DFT results

Q: What does DFT-PBEsol give for Hf3C2N (I4/mmm) (remark: without LO-TO splitting)?
A: The highest zone-center phonon is 625 cm-1.

Task: estimate the PET-OMat-S (machine-learned potential) result for PtCu (Pm-3m).
Answer: volume 13.7 Å³/atom

Q: What does DFT-r2SCAN give for Mo2Al3 (Fdd2, #43) (at the lattice parameters of Nb2Al3)?
A: The density of states within about 0.2 eV of the Fermi level is 0.692 states/eV per atom.

Task: estimate the DFT-HSE06 result for Mg2CdZn2O5 (R-3m, #166) (+0.75% axial strain in the [1-100] direction).
Answer: calculated smallest direct gap 3.152 eV

Task: estimate the WC result for AlB2Sb3 (P3m1).
Answer: density of states within about 0.2 eV of the Fermi level 0.101 states/eV per atom

Task: estimate the DFT-HSE06 result for Be2SSe (I-42d, #122) (ε = +1.6% along [100], all other strain components zero).
Answer: calculated smallest direct gap 3.686 eV

Task: estimate the DFT (LDA) result for Bi2O2Se (bismuth oxyselenide) (I4/mmm, #139).
Answer: calculated smallest direct gap 1.312 eV

Q: What does DFT-r2SCAN give for Ge2Si (Imm2)?
A: The volume is 21.8 Å³/atom.

Task: estimate the DFT-r2SCAN result for 3R β-CuCNS (+2% axial strain in the [11-20] direction) (remark: without LO-TO splitting).
Answer: highest zone-center phonon 2200 cm-1
When unstrained CuCNS (3-layer polytype, R3m) is measured, the highest zone-centre phonon is 2173 cm⁻¹ (powder, Raman).

Q: What does optB88-vdW give for WZrS2Se2 (P3m1) (+1.6% biaxial strain in the (0001) plane)?
A: The density of states within about 0.2 eV of the Fermi level is 0.341 states/eV per atom, the energy relative to the unstrained cell is 7.020 meV/atom and the mean in-plane stress, positive in tension is 3.077 GPa.

Task: estimate the PET-OMat-S (machine-learned potential) result for Y2Se3 (yttrium(III) selenide) (C2/m, #12).
Answer: bulk modulus 40 GPa

Task: estimate the r2SCAN+D3(BJ) result for Hf2Ti2SSe7 (P3m1, #156) (-1% (0001) biaxial strain).
Answer: lowest optical phonon at the zone centre (negative if imaginary) 16.81 cm⁻¹

Q: What does WC give for Sr2CaSnTe4 (P2/m, #10)?
A: The formation energy is -1.33 eV/atom.

Task: estimate the MACE-MPA-0 (machine-learned potential) result for BaAs2Bi (C2/m, #12).
Answer: bulk modulus 32 GPa

Q: What does PET-OMat-S (machine-learned potential) give for In4AlP4Bi (Imm2, #44)?
A: The bulk modulus is 54 GPa.

Q: What does DFT-HSE06 give for Hf2MoSiC4 (P3m1, #156) (+1.5% axial strain in the [1-100] direction)?
A: The density of states within about 0.2 eV of the Fermi level is 0.199 states/eV per atom, the energy relative to the unstrained cell is 1.538 meV/atom and the uniaxial stress, positive in tension is 2.628 GPa.